Computed values

At the HSE06 hybrid DFT level, C on O's site next to N on O's site in α-quartz SiO2 (space group P3221) (charge 0, spin 1/2, about C1 symmetry, nucleus: Si with 3 O at 1.62 to 1.64 Å and 1 C at 1.87 Å, 1.87 Å from the atom with the most spin) shows an atomic spin population (Voronoi partitioning) of 0.023 electrons, a net s-electron spin within the atom's projector augmented-wave sphere of -0.003 electrons and a d-orbital spin population in the atom's PAW sphere of 0.008 electrons.
At the HSE06 hybrid DFT level, an Au substitutional next to O in an interstitial position in diamond cubic elemental silicon (charge 0, spin 1/2, about Cs symmetry, nucleus: Au with 4 Si at 2.37 to 2.43 Å, part of the defect, 2.42 Å from the atom with the most spin) (remark: transition-metal guests' couplings missed their lab check) shows an A(¹⁹⁷Au) principal value (smallest in magnitude) of -14.3 MHz, an intermediate-magnitude principal value of the ¹⁹⁷Au hyperfine tensor of -70.6 MHz, an A(¹⁹⁷Au) principal value (largest in magnitude) of -76.6 MHz and a core-polarization part of the isotropic ¹⁹⁷Au hyperfine coupling of -2.88 MHz.
At the r2SCAN meta-GGA level, ZrO2 (space group P42/nmc) (tetragonal structure, in shear on (010) along [001], other stresses relaxed) (remark: not checked against measurements) shows a critical engineering shear strain at the stress peak of 5.2 %.
At the GGA-PBEsol level, one adsorbed W atom on an Al(111) substrate (no reaction with the surface) (remark: the same calculation in r2SCAN+rVV10 missed its lab check) shows an adatom binding energy E_b, free-atom reference (positive = bound) of 4.66 eV.
According to LAK on r2SCAN geometries, a Zn atom (neighbours O at 1.94, 1.97, 1.99 and 2.16 Å; H at 1.77 Å; nearest metal Zn at 2.69 Å; 1.77 Å from the defect) at interstitial H (charge 0; as H on metal; nearest metals Zn at 1.8 Å, Zn at 1.8 Å, Zn at 2.6 Å, Zn at 2.7 Å and Zn at 3.1 Å) in a-Ga-Zn-O (cation ratio Ga:Zn = 1:5) (remark: a learned potential made the glass; the structure isn't a minimum in HSE06; this form is never the stable one in HSE06) has a s-channel spin population in the atom's projector augmented-wave sphere of -0.012 electrons, a p component of the local spin magnetization in the PAW sphere of -0.004 electrons and a d-orbital spin population in the atom's PAW sphere of 0.077 electrons.
According to RPBE-D3//r2SCAN+rVV10, HBr on clean GaAs(110) (coverage 0.74 per nm², reacted: split into Br (on Ga) and H (on As), 1 Br-H bond opened) (remark: the same calculation in r2SCAN+rVV10 missed its lab check; other products may be lower) has an E_ads for reactive adsorption from the gas phase (negative if exothermic) of -1.09 eV.
According to LAK on r2SCAN geometries, an O atom (bonded to 4 In; 2.82 Å from the defect) at interstitial H (charge +1; as a hydroxyl; nearest metals Zn at 2.4 Å, In at 2.6 Å, Ga at 2.6 Å, In at 2.7 Å and In at 2.8 Å) in a-In–Ga–Zn–O with cation ratio In:Ga:Zn = 10:1:1 (remark: such values missed their lab check; a learned potential made the glass) has an electric quadrupole coupling constant C_Q of the O-17 nucleus of 1.89 MHz.
At the r2SCAN meta-GGA level, monoclinic (P21/c) HfO2 (clamped to the polar phase's (001) plane at +1% biaxial strain, in its own lowest orientation) (remark: not checked against measurements) shows a mean strain-clamped static permittivity, electronic plus ionic of 18.4, a clamped out-of-plane static dielectric constant with the long axis normal to the film and the 2-fold axis in-plane of 15.2, a tr(ε_∞)/3 of 4.57, a lowest principal clamped static permittivity ε^S of 14.9, a middle principal static relative permittivity at fixed strain of 19.9 and a largest principal low-frequency dielectric constant, clamped (fixed strain) of 20.3.
At the ωB97M-V/SMD//B3LYP-D4 level, the first reaction intermediate formed when the HF2⁻ ion cleaves the Si-N bond of Si(NH2)3-NHBH2 (a model cluster for SiBN) in aqueous solution (3 further explicit waters, etchant at 1 mol/L, associative path; at this point: adduct) shows a Wiberg bond index of the Si–N bond to the leaving group of 0.65, a net atomic charge of the silicon centre from intrinsic atomic orbitals of 1.79 e, a leaving N atom charge (IAO) of -0.94 e and a Wiberg index of the Si–F bond just formed of 0.48.
At the r2SCAN+rVV10 level, one H2O molecule in porous organosilicate glass (SiCOH) with a CH3:Si ratio of 2:3 (Si27C18O45H54 model) (site of lowest insertion energy in one supercell, nearest atom of the unperturbed glass 2.34 Å from its center, tightest contact H–O 1.99 Å) (remark: not checked against measurements; the glass is a bond-switching model) shows a binding energy of the dissolved species in the host (free gas as zero, negative if bound) of -0.50 eV and a zero-point energy correction to the solution energy of 0.09 eV.
At the dielectric-dependent range-separated hybrid r2SCAN level, substitutional P on the S site in a freestanding puckered SnS monolayer shows a charge state with the lowest formation energy at midgap E_F of -1 e, a most positive stable charge state of 1 e and a stable charge state, min. of -1 e.
At the HSE06 hybrid DFT level, an Ag substitutional on Si in beta-trisilicon tetranitride (space group #176) (most stable configuration of each charge state) (remark: not checked against measurements) shows a relaxation volume in charge state -1 with the Fermi level at the valence band maximum of 12.7 Å3 and a ΔV_rel (q = -1, E_F = E_C) of 10.4 Å3.
At the RPBE level, a single adsorbed Rh atom on Rh(111) surface-alloyed with Sn to 25% of the top layer (remark: the same calculation in r2SCAN+rVV10 missed its lab check on metal adatoms; the added element's arrangement is assumed) shows an energy of adsorption from the free atom (negative for stable adsorption) of -3.477 eV.
According to transition-state theory with Eckart tunneling on r2SCAN-D4//ωB97X-D3(BJ), the gas-phase reaction Si(CH3)3(N(CH3)2) + Si(CH3)(OSiH3)3 → Si(CH3)4 + Si(OSiH3)3(N(CH3)2) (second reactant: a molecular model of a methyl; surface modeled: a low-k organosilicate) (remark: not checked against measurements) has a common logarithm of the high-pressure limiting rate coefficient in cm³ molecule⁻¹ s⁻¹ at 100 °C of -50.4, a common logarithm of the high-pressure limiting rate coefficient in cm³ molecule⁻¹ s⁻¹ at 200 °C of -43.6, a common logarithm of the high-pressure limiting rate coefficient in cm³ molecule⁻¹ s⁻¹ at 300 °C of -39.2 and a common logarithm of the high-pressure limiting rate coefficient in cm³ molecule⁻¹ s⁻¹ at 400 °C of -36.0.
At the r2SCAN+rVV10 level, RuO4 adsorbed on a full inhibitor layer of butylphosphonic acid (bound by BuPO3H2 → PC4H10O3* + ½ H2; 5.6 per nm²) on bare TiN(100) (1.78 nm² cell) (remark: not checked against measurements; the adsorbed precursor is ionized, so this holds only at about one per cell) shows an energy change on adsorption of the intact molecule (negative if bound) of -0.85 eV.
According to LAK on r2SCAN geometries, In2O3 (Ia-3) with Zr on 3.12% of the In sites (9.5×10²⁰ cm⁻³) (periodic array of neutral dopants, site beside 6 O, at the undoped r2SCAN lattice, site symmetry 2, no spin-orbit coupling) (remark: the same calculation in HSE06 missed its lab check; another form is close in energy, and other methods may prefer it) has a Fermi level position above the VBM of 3.147 eV, an optical band gap widening of 1.246 eV, an optical effective mass of electrons m*_opt of 0.402 m0 and an unscreened plasma frequency of 1.81 eV.
According to r2SCAN-D4//ωB97X-D3(BJ), gaseous V(O)H⁻ (quartet, anion of: hydridooxovanadium) (remark: the doublet is spin-contaminated, so the true gap may differ much) has a doublet-state electronic energy with respect to the quartet state of 0.37 eV.
At the LAK with a full core hole on r2SCAN geometries level, an O atom (of a hydroxyl; neighbours Zn at 2.05 Å (which has 4 O), Ga at 2.06 Å (5 O), In at 2.59 Å (6 O); H at 0.976 Å; 0.98 Å from the defect) at interstitial H (charge +1; as a hydroxyl; nearest metals Ga at 2.4 Å, Zn at 2.5 Å, Zn at 2.6 Å, In at 2.9 Å and Zn at 2.9 Å) in melt-quenched amorphous InGaZnO4 (quench rate 270 K/ps) (remark: such values missed their lab check; a learned potential made the glass; includes a lasting rearrangement of the glass) shows an E_onset(with defect) − E_onset(without defect) for the same atom's O K-edge absorption of 1.68 eV and an E_centroid(with defect) − E_centroid(without defect) for the same atom's O K-edge absorption of 0.95 eV.
At the scalar-relativistic CCSD(T) level, the fluorine–rhenium neutral-atom pair in isolation (lowest state found, head-on (180° c.m. scattering), c.m. energies) (remark: not checked against measurements; lacks spin-orbit coupling, which matters here) shows a minimum approach distance at an energy of 1 eV of 1.454 angstrom, a minimum approach distance at an energy of 3 eV of 1.405 angstrom, a minimum approach distance at an energy of 10 eV of 1.276 angstrom, a minimum approach distance at an energy of 30 eV of 1.109 angstrom and a minimum approach distance at an energy of 100 eV of 0.891 angstrom.
According to r2SCAN meta-GGA, tetragonal AsCu2 (space group #129) has a unit-cell parameter a of 3.7798 angstrom and a cell parameter along the c axis of 5.8661 angstrom. Experiment gives it a = 3.788, c = 5.942 Å.
At the transition-state theory on r2SCAN+rVV10 level, the reaction HfCp2Me2 → Hf(C5H5)2Me* + Me* (HfCp2Me2 = bis(cyclopentadienyl)dimethylhafnium) at a full inhibitor layer of acetic acid (bound by AcOH → C2H3O2* + ½ H2; 7.4 per nm²), less one molecule per cell, on clean (110) surface of tungsten (surface cell area 1.48 nm², p = 10 Pa) (remark: not checked against measurements; from a constrained structure, not a true saddle; the final products' energy is unknown; the inhibitors move aside, over an unknown barrier; with estimated vibrations) shows a log10 of the site-normalised net rate (s⁻¹) at 150 °C, parallel reactions not considered of -59.6, a log10 of the site-normalised net rate (s⁻¹) at 250 °C, parallel reactions not considered of -49.0 and a log10 of the site-normalised net rate (s⁻¹) at 350 °C, parallel reactions not considered of -41.7.
At the GGA-PBEsol level, Ga-substituted wurtzite Al0.67Sc0.33N (8.33% cation-site substitution) ((0001) epitaxial film, biaxial strain of -2%, alloy modelled by one Al28Sc16Ga4N48 SQS, spatially uniform P reversal passing through hexagonal BN-like layers) (remark: the same calculation in r2SCAN+rVV10 missed its lab check; real films switch at far lower fields) shows an ideal coercive field from the steepest point of the switching energy profile, forward of 28.3 MV/cm and an intrinsic E_c from the steepest slope of the path (backward) of 28.5 MV/cm.
At the HSE06 on r2SCAN geometries level, a Zn atom (neighbours O at 1.95, 1.98, 2.08 and 2.18 Å; H at 1.73 Å; nearest metal Zn at 3.06 Å; 1.73 Å from the defect) at interstitial H (charge 0; as H on metal; nearest metals Zn at 1.7 Å, Zn at 2.0 Å, Zn at 3.0 Å, Zn at 3.2 Å and In at 3.3 Å) in a-In–Ga–Zn–O with cation ratio In:Ga:Zn = 1:1:4 (remark: a learned potential made the glass; the structure isn't a minimum in HSE06; this form is never the stable one in HSE06) shows a s-channel spin population in the atom's projector augmented-wave sphere of -0.015 electrons, a p component of the local spin magnetization in the PAW sphere of 0.016 electrons and a d-orbital spin population in the atom's PAW sphere of 0.072 electrons.
According to r2SCAN with a full core hole, an O atom (neighbours Ga at 1.92 Å (which has 5 O), Ga at 1.95 Å (5 O), In at 2.11 Å (5 O)) in amorphous In-Ga oxide (In:Ga = 3:1) (defect-free, quenched sample 1, 1 eV broadening, energy scale calibrated to ZnO's measured peak) (remark: not checked against measurements; a learned potential made the glass) has an O K-edge XANES peak height (absolute cross section, peak 1 of 3) of 0.99 Mb, an O K-edge absorption cross section at the 2nd of 3 peaks of 0.53 Mb and an O K-edge XANES peak cross-section (peak 3 of 3) of 0.73 Mb.